LiFeP in P4/nmm (under 1.5 GPa pressure) was studied in BLYP, where its electronic density of states near the Fermi level (within about 0.2 eV) equals 0.490 states/eV per atom. HfNi$_{5}$As in P4/mmm was studied in DFT (r2SCAN), where its electronic density of states near the Fermi level (within about 0.2 eV) equals 0.477 states/eV per atom. Y4Pt3Ga in Pmm2 (-2% biaxial strain in the (001) plane) was studied in DFT (LDA), where its electronic density of states near the Fermi level (within about 0.2 eV) equals 0.734 states/eV per atom. Pt$_{8}$Ni in I4/mmm was studied in DFT-PBEsol, where its electronic density of states near the Fermi level (within about 0.2 eV) equals 1.599 states/eV per atom, its spin polarization around the Fermi energy equals -27.89 %, its G$_{VRH}$ equals 83.03 GPa, its E$_{Hill}$ equals 226.7 GPa, its C$_{11}$ equals 401.0 GPa and its C$_{12}$ equals 198.6 GPa. PdPt$_{2}$Al in P4/mmm was studied in DFT-PBEsol, where its electronic density of states near the Fermi level (within about 0.2 eV) equals 0.748 states/eV per atom and its mean Fermi velocity ⟨v$_{F}$⟩ equals 3.789 10⁵ m/s. Within DFT (r2SCAN), VW$_{8}$ in I4/mmm (+5.4% shear deformation between [100] and [001]) is found to have an electronic density of states near the Fermi level (within about 0.2 eV) of 0.372 states/eV per atom, a strain energy of 19.39 meV atom⁻¹ and a stress in shear of 7.394 GPa. Within DFT-PBEsol, Y$_{2}$Sb in P4/nmm is found to have an electronic density of states near the Fermi level (within about 0.2 eV) of 0.787 states/eV per atom, a G$_{VRH}$ of 39.12 GPa, an E$_{Hill}$ of 98.29 GPa, a C$_{11}$ of 105.1 GPa, a C$_{12}$ of 47.91 GPa and a C$_{13}$ of 36.96 GPa. Li$_{2}$LaSi$_{2}$ in P4/mmm was studied in HSE12s, where its electronic density of states near the Fermi level (within about 0.2 eV) equals 0.429 states/eV per atom. C15 HfW$_{2}$ (with the lattice vectors of TaW$_{2}$) was studied in hybrid DFT (HSE06), where its electronic density of states near the Fermi level (within about 0.2 eV) equals 0.297 states/eV per atom. Within WC, Sr$_{2}$Pd$_{3}$ZnGa$_{4}$ in P$\bar{4}$m2 (with the lattice vectors of Sr$_{2}$Au$_{3}$ZnGa$_{4}$) is found to have an electronic density of states near the Fermi level (within about 0.2 eV) of 0.543 states/eV per atom. Within hybrid DFT (HSE06), BaPd$_{2}$Sb$_{2}$ in I4/mmm is found to have an electronic density of states near the Fermi level (within about 0.2 eV) of 0.333 states/eV per atom. Ag$_{3}$BiSe$_{4}$ in P$\bar{4}$3m was studied in rSCAN, where its electronic density of states near the Fermi level (within about 0.2 eV) equals 0.560 states/eV per atom. TaCoIrNi in Pmmm was studied in vdW-DF-C09, where its electronic density of states near the Fermi level (within about 0.2 eV) equals 0.659 states/eV per atom, its mean Fermi velocity ⟨v$_{F}$⟩ equals 2.776 10⁵ m/s, its spin polarization around the Fermi energy equals -39.03 % and its highest spin magnetic moment among all atomic sites equals 0.480 Bohr magnetons. Within HISS, Fe$_{2}$NiSn in P4/mmm (with the lattice vectors of Ir$_{2}$NiSn) is found to have an electronic density of states near the Fermi level (within about 0.2 eV) of 0.341 states/eV per atom, a spin polarization around the Fermi energy of -29.39 % and a highest spin magnetic moment among all atomic sites of 3.290 Bohr magnetons. CrRh$_{6}$Au in P4/mmm was studied in MS-PBEl, where its electronic density of states near the Fermi level (within about 0.2 eV) equals 1.014 states/eV per atom, its spin polarization around the Fermi energy equals 20.21 % and its highest spin magnetic moment among all atomic sites equals 2.179 Bohr magnetons. Within DFT (r2SCAN), ZrCu$_{2}$Sn in P6$_{3}$/mmc (-2.4% equibiaxial strain in (0001)) is found to have an electronic density of states near the Fermi level (within about 0.2 eV) of 0.149 states/eV per atom, a strain energy of 17.62 meV atom⁻¹ and an average of the two in-plane principal stresses (tension taken as positive) of -6.990 GPa. Ta$_{2}$HfSiC$_{4}$ in P3m1 (with the lattice vectors of Ta$_{2}$TiSiC$_{4}$) was studied in hybrid DFT (HSE06), where its electronic density of states near the Fermi level (within about 0.2 eV) equals 0.337 states/eV per atom. Hf$_{3}$NbFe$_{4}$ in P4/mmm was studied in hybrid DFT (HSE06), where its electronic density of states near the Fermi level (within about 0.2 eV) equals 0.314 states/eV per atom, its spin polarization around the Fermi energy equals 30.72 % and its highest spin magnetic moment among all atomic sites equals 1.881 Bohr magnetons. Within rSCAN, Re$_{2}$GaC in P$\bar{6}$m2 is found to have an electronic density of states near the Fermi level (within about 0.2 eV) of 0.667 states/eV per atom and a mean Fermi velocity ⟨v$_{F}$⟩ of 4.399 10⁵ m/s. Within BLYP, ordered MgHf$_{0.5}$Zr$_{0.5}$IrGa in P$\bar{4}$m2 is found to have an electronic density of states near the Fermi level (within about 0.2 eV) of 0.443 states/eV per atom. Ti$_{2}$GeN in R$\bar{3}$m was studied in rev-vdW-DF2, where its electronic density of states near the Fermi level (within about 0.2 eV) equals 0.646 states/eV per atom and its mean Fermi velocity ⟨v$_{F}$⟩ equals 3.912 10⁵ m/s. Within DFT-PBEsol, Hf$_{4}$Al$_{3}$ in P6/mmm is found to have an electronic density of states near the Fermi level (within about 0.2 eV) of 0.427 states/eV per atom. Within r2SCAN-L, V$_{3}$N in P6$_{3}$22 is found to have an electronic density of states near the Fermi level (within about 0.2 eV) of 1.168 states/eV per atom. In$_{3}$Te$_{4}$ in R$\bar{3}$m (uniaxial strain ∥ [1$\bar{1}$00]: +1.6%) was studied in SOGGA11, where its electronic density of states near the Fermi level (within about 0.2 eV) equals 0.198 states/eV per atom. Within DFT (LDA), Mn$_{5}$Tl$_{2}$Al in I4/mmm (remark: not the ground state) is found to have an electronic density of states near the Fermi level (within about 0.2 eV) of 0.975 states/eV per atom, a spin polarization around the Fermi energy of 4.10 % and a highest spin magnetic moment among all atomic sites of 2.200 Bohr magnetons. Within DFT-PBEsol, Pt2Al3 in P-3m1 (+1.5% shear strain between [0001] and [1-100]) is found to have an electronic density of states near the Fermi level (within about 0.2 eV) of 0.174 states/eV per atom, a strain energy of 0.915 meV atom⁻¹ and a stress in shear of 1.238 GPa. Sc3Al in Pm-3m (on the lattice of Sc3Sn) was studied in HSEsol, where its electronic density of states near the Fermi level (within about 0.2 eV) equals 1.109 states/eV per atom, its mean Fermi velocity ⟨v$_{F}$⟩ equals 3.341 10⁵ m/s, its G$_{VRH}$ equals 41.76 GPa, its E$_{Hill}$ equals 101.3 GPa, its C$_{11}$ equals 99.83 GPa and its C$_{12}$ equals 38.11 GPa. Within DFT (LDA), Cd$_{4}$Bi$_{2}$O in I4/mmm is found to have an electronic density of states near the Fermi level (within about 0.2 eV) of 0.349 states/eV per atom. Within DFT-PBEsol, Sc$_{2}$Ni$_{6}$B in Fm$\bar{3}$m (remark: doubtful: the average over energy may be far from the value at the Fermi level itself, and can even change the other way) is found to have an electronic density of states near the Fermi level (within about 0.2 eV) of 0.697 states/eV per atom. LaCoH$_{5}$ in Immm (under 8 GPa pressure) was studied in DFT (LDA), where its electronic density of states near the Fermi level (within about 0.2 eV) equals 0.102 states/eV per atom. SrLaPt$_{2}$P$_{2}$ in P$\bar{3}$m1 was studied in rSCAN, where its electronic density of states near the Fermi level (within about 0.2 eV) equals 0.198 states/eV per atom. L12 FePt$_{3}$ was studied in WC (remark: not the ground state), where its electronic density of states near the Fermi level (within about 0.2 eV) equals 1.165 states/eV per atom, its mean Fermi velocity ⟨v$_{F}$⟩ equals 3.045 10⁵ m/s, its spin polarization around the Fermi energy equals -39.83 % and its highest spin magnetic moment among all atomic sites equals 3.181 Bohr magnetons. In the lab, FePt3 (Pm-3m) shows an ordered moment of 3.3 μB (for Fe, in the phase with alternating ferromagnetic (110) sheets, on a bulk sample).